First-principles data

Crystal  Symmetry  Method  Remark  Energy of formation [eV/atom]  observed
NbTiN2  P-6m2  DFT-r2SCAN  -  -1.46  -
In2BAsSb2  I-4m2  PET-OMat-S (machine-learned potential)  -  0.18  -
copper aluminum diselenide  R-3m  DFT-PBEsol  -  -0.46  -
TiHfC  R3m  r2SCAN+D3(BJ)  -  -0.76  -
ZrHfN2  P-6m2  WC  -  -1.90  -
AuCu3-type In3Sc  -  WC  doubtful: it includes the strain energy of another functional's geometry  -0.36  -
MgZnO2  I41/amd  DFT-r2SCAN  -  -2.30  -
LiNa2  I4/mcm  SevenNet-0 (machine-learned potential)  -  0.05  -
D022 tantalum trialuminide  -  DFT-PBEsol  -  -0.32  formation enthalpy = -0.283 eV/atom (298 K)
Al3SbAs2  I-4m2  DFT-PBEsol  -  -0.30  -
LuLa3S4  Pm-3m  PET-OMat-S (machine-learned potential)  -  -2.03  -
Ca3Li  Pm-3m  PET-OMAD-S (machine-learned potential)  -  0.05  -
GaCo2Nb  P4/mmm  DFT-PBE  -  -0.21  -
LaPt5  P6/mmm  DFT-PBEsol  -  -0.73  -
ZrTaGe2  P4/mmm  PW91  -  -0.33  -
SnInAu2  P-6m2  DFT-PBEsol  -  -0.23  -
InGaBP3  P3m1  DFT-PBEsol  -  -0.03  -
B2 OsTi  -  PET-OMAD-S (machine-learned potential)  -  -0.68  -
HgMgS2  P-4m2  PET-OMAD-S (machine-learned potential)  -  -0.80  -
TaSiGe2  R-3m  DFT-PBEsol  -  0.20  -
CuIrMo2  P4mm  DFT-PBE  doubtful: it includes the strain energy of another functional's geometry  0.15  -
AlB2-type niobium diboride  P6/mmm  DFT-PBEsol  -  -0.79  formation enthalpy = -198 kJ/mol (298 K, calorimetry)
ZrSiC2  R3m  DFT-PBE  -  0.00  -
NbHfCSi  P4/mmm  DFT-r2SCAN  -  -0.17  -
LiNaN2O6  R-3  DFT-PBE  -  -0.96  -
GaTiY  P4/nmm  DFT-r2SCAN  -  -0.49  -
Al6La  Pm-3m  DFT (LDA)  -  0.59  -
Li3NaO2  Pn-3m  DFT-PBEsol  -  -1.58  -
luzonite AlGa3As4  P-43m  DFT-PBEsol  -  -0.34  -
ZnCaO2  I41/amd  DFT-PBEsol  -  -2.20  -
K4HBr3  Pm-3m  DFT-PBEsol  -  -1.40  -
Hg2SSe  P3m1  DFT-PBEsol  -  -0.18  -